- Ti3Mn4Cr (Im-3m): DFT-PBEsol DOS within ~0.4 eV of EF 0.822 states/eV per atom, spin polarization P close to the Fermi level -19.21 %, maximum atom-resolved spin moment 0.549 Bohr magnetons, mixing energy relative to Ti3Cr5 and Ti3Mn5 in the Im-3m structure -79.97 meV/atom
- Hf2CSe (R3m), (11-20) surface, 8.4 Å film: DFT-r2SCAN vacuum work function 3.82 eV
- hexagonal LiBaP (P63/mmc, No. 194), neutral V_Li defect, cell size N_atoms = 24: DFT-HSE06 calculated width of the largest electronic gap close to EF 1.528 eV, calculated gap between the highest occupied and lowest unoccupied levels 0.000 eV
- hexagonal Sc3Pd2In4 (P-6, No. 174), neutral Pd_Sc defect, cell size N_atoms = 27: DFT-r2SCAN DOS within ~0.4 eV of EF 0.442 states/eV per atom
- AlBP2 (Pmn21): r2SCAN+D3(BJ) volume per atom 15.6 Å³ per atom
- monoclinic Y2GeO5 (C2/c, No. 15), Cu_Ge defect, 1 in every 4 substituted: GW (G0W0 from r2SCAN) calculated width of the largest electronic gap close to EF 2.791 eV, calculated gap between the highest occupied and lowest unoccupied levels 2.260 eV
- tetragonal Sr3Fe2O4Cl2 (I4/mmm, No. 139): DFT-r2SCAN unit-cell edge length a 4.003 Å, c-axis length 22.09 Å; vs measured: a = 4.01, c = 22.65 Å
- Zn6SSe5 (Pmm2), Te substituting for Se (site 2 of 3), 1 in 10: DFT-r2SCAN calculated width of the largest electronic gap close to EF 1.717 eV, calculated gap between the highest occupied and lowest unoccupied levels 1.717 eV
- AlSb (F-43m), Br substituting for Sb, 1 in 16: mBEEF (remark: doubtful: it includes the strain energy of another functional's geometry) substitution energy 2.33 eV
- monoclinic SiO2 (P21/c, No. 14), Ga_Si defect (site 3 of 4), 1 in every 16 substituted: MACE-MPA-0 (machine-learned potential) substitution energy 4.41 eV
- TaPt3Se8 (P-3m1), neutral Se vacancy (site 4 of 4), 36-atom cell, from the pure elements: HSE06+D3(BJ) (remark: doubtful: it includes the strain energy of another functional's geometry) defect formation enthalpy ΔHf 2.16 eV
- orthorhombic CoCu7Pd (Imm2, No. 44): MACE-MPA-0 (machine-learned potential) polycrystalline transverse sound velocity 2.416 km s⁻¹, Debye temperature from elastic constants 348.9 K